DFT results

crystal  symmetry  case  theory  remark  electron affinity [eV]  lab value
In$_{3}$P$_{2}$As(11$\bar{2}$0)  P3m1  8.3 Å thick film  GGA-PBE  -  3.73  -
rutile stannic oxide(110)  P4$_{2}$/mnm  13.5 Å thick film  HSE06@PBE  -  6.56  SnO2 (P42/mnm): electron affinity = 4.8 eV
silicon dioxide  -  (100) surface slab, approximately 8 Å thick, with S on the outermost O sites  r²SCAN  -  3.58  -
Ga$_{2}$AlN$_{3}$(010)  Immm  8.3 Å thick film  GGA-PBEsol  -  3.68  -
monoclinic indium monoselenide  -  isolated sheet, N = 2 layers  r²SCAN+D3(BJ)  -  3.80  InSe (layered, R3m): electron affinity = 4.45 eV (few layers)
PdSe2  Pa-3  (001) surface, 6.2 Å film  r²SCAN  -  5.24  PdSe2 (Pbca): electron affinity = 4.35 eV (nanostructure, 10.5 nm thick nanosheet)
CuPt-ordered GaAs$_{0.5}$Sb$_{0.5}$(11$\bar{2}$0)  R3m  8.3 Å thick film  GGA-PBE  -  3.85  -
ordered InSe$_{0.5}$S$_{0.5}$  P$\bar{3}$m1  isolated sheet, 1L  DFT-LDA  doubtful  4.48  -
B4 magnesia(10$\bar{1}$0)  -  14.3 Å thick film  GGA-PBEsol  -  2.58  MgO (Fm-3m): electron affinity = 1.2 eV
GaAl$_{2}$SbAs$_{2}$(11$\bar{2}$0)  P3m1  6.3 Å thick film  rev-vdW-DF2  -  4.99  -
MgZnO2  R3m  (11-20) surface, 8.2 Å film  HSE06@PBE  -  3.41  -
MoSSe  P$\bar{3}$m1  isolated sheet, 1L  rVV10  doubtful  3.70  -
KNaTe  Pnma  (001) surface, 4.7 Å film  GGA-PBE  -  1.33  -
GeSSe  P3m1  isolated sheet, 1L  HSEsol  doubtful  5.42  -
Sb6SSe2Te6  Cm  sheet, 2 layers  HSE06@PBE  doubtful  3.84  -
AgO4I  I-42m  (100) surface, 5.2 Å film  r²SCAN  -  5.85  -